Computed values

PdH (palladium monohydride) in R3m; r2SCAN; r2SCAN square-wire resistivity ρ (w = 8 nm, T = 300 K) 39.1 micro-ohm cm
Al4Sc5Ca3 in P4/mmm; r2SCAN; formation energy from the elements -0.26 eV/atom
Tl4Sn2SiO3(PO4)2 in P21; DD-r2SCANH with spin-orbit coupling; calculated E_gap 3.97 eV
AlCuLi2As2 in P-4m2; r2SCAN; crystallographic density Dx 4.26 g/cc; E_compound − E_competing phases 38 meV/atom; cohesive energy 3.29 eV/atom
Hf2PTe in P63/mmc; phonons alone in r2SCAN, at 300 K; electron mean free path at room temperature 6.9 nm
Cs2TeI6 in Fm-3m; r2SCAN+rVV10; electron DOS mass 0.71 m₀; electron effective mass in the lightest direction 0.29 m₀; heaviest principal electron mass 0.29 m₀; energy separation to the next conduction band at the CBM 1.46 eV; hole density-of-states effective mass 8.13 m₀; effective hole mass mh* along the direction of smallest mass 1.32 m₀
ZrHg3Se2Br6 in C2/c; r2SCAN+rVV10; crystallographic density Dx 6.15 g/cc; E_compound − E_competing phases -7 meV/atom; cohesive energy 2.80 eV/atom [experiment: ZrHg3Se2Br6 (phase not stated): density 6.16 g/cm³ (calculated from lattice parameters, X-ray density)]
neodymium indium oxide perovskite; r2SCAN; shear modulus 65 GPa; elastic modulus 172 GPa
Sr(SCN)2 (strontium thiocyanate) in C2/m; r2SCAN, of the electrons alone, at long wavelengths; refractive index 1.759; birefringence 0.445
RhBa2O4 in I4/mmm; PBEsol; crystallographic density Dx 7.07 g/cc; Fermi-level density of states 0.60 per eV per atom
BaNa4Te2 in Pm; a learned potential, on a structure that the potential relaxed and DFT didn't; V_MLIP (MLIP-relaxed geometry, not DFT-relaxed) 36.70 Å³ per atom; E_f (MLIP energy and geometry, not DFT-relaxed) -1.022 eV/atom; MLIP energy above competing phases (MLIP-relaxed structure, no DFT relaxation) 50 meV/atom
Al6Zn2YP8 in R-3m; r2SCAN; net magnetic moment μ 0.00 μB/atom
Sm3SbO7 in Amm2; r2SCAN; optical permittivity ε_opt 4.07; minimum optical phonon frequency at q = 0 64 1/cm; frequency of the highest optical mode at the Γ point (LO–TO splitting included) 789 1/cm; mean polar phonon frequency 119 1/cm
α-tin(II) selenide; r2SCAN; electron DOS mass 0.47 m₀; electron effective mass in the lightest direction 0.22 m₀; heaviest principal electron mass 0.48 m₀; energy separation to the next conduction band at the CBM 0.82 eV; hole density-of-states effective mass 1.06 m₀; effective hole mass mh* along the direction of smallest mass 0.29 m₀ [experiment: hole mass 0.35 m_e (photoemission)]
Sc4CS3 in Cmmm; r2SCAN; formation energy from the elements -1.86 eV/atom
Bi2UO6 in P-3m1; r2SCAN+D4; net magnetic moment μ 0.00 μB/atom
LiLuC2N4 in C2/m; r2SCAN; crystallographic density Dx 4.44 g/cc; E_compound − E_competing phases 7 meV/atom; cohesive energy 5.90 eV/atom
SrAl7P in I4mm; r2SCAN; formation energy from the elements -0.16 eV/atom
SnInAu2Li4 in P-4m2; r2SCAN; minimum ħω_p over polarizations 5.67 eV; total solar absorptance of a smooth, flat surface 24 %; plasmonic FOM (−Re ε/Im ε) at 633 nm 3.57; reflectance (633 nm) 86 %; luminous transmittance in daylight (10 nm film) 70 %; polarization-dependent reflectance difference (633 nm) 4 points
Au3RbSe2 in P-3m1; r2SCAN+rVV10, averaged at 300 K; avg. mh* 0.48 m₀
Li6NiZn2Si3 in Imm2, wavelength: 555, thickness: 10; PBEsol; minimum ħω_p over polarizations 4.37 eV; intermediate-to-maximum principal plasma frequency ratio 0.95; photon-energy span of the optically clear window above the lowest-lying plasmon mode 0.00 eV; reflectance (555 nm) 40 %; plasmonic FOM (−Re ε/Im ε) at 555 nm 0.00; CIE L* 69
PtPdMgO4 in Imma, temperature: 300; Boltzmann equation in PET-MAD, on a structure that the potential relaxed and DFT didn't; ratio of coherences' conductivity κC to total lattice thermal conductivity at room temperature (Boltzmann equation, machine-learned force field) 1 %; τ_4ph⁻¹/τ_tot⁻¹ for heat-carrying phonons at room temperature (machine-learned potential, Boltzmann equation) 5 %; phonon MFP at 50% of cumulative κL at room temperature from the Boltzmann transport equation with an MLIP 70.9 nm
LaCI in C2/m; r2SCAN+rVV10; ħω_p,max − ħω_p,min 3.23 eV
CdPb2O2I2 in C2/m; r2SCAN+rVV10; ω_max(Γ) without LO-TO splitting 427 1/cm; position of the strongest Raman peak between 120 and 400 cm⁻¹ 125 1/cm; Raman efficiency of the most intense line between 120 and 400 cm⁻¹ 634.2 10⁻⁹ per cm and steradian; Raman efficiency summed over all non-longitudinal modes between 120 and 400 cm⁻¹ 842.2 10⁻⁹ per cm and steradian; integrated intensity of the strongest Raman peak between 120 and 400 cm⁻¹ relative to the whole spectrum 20 %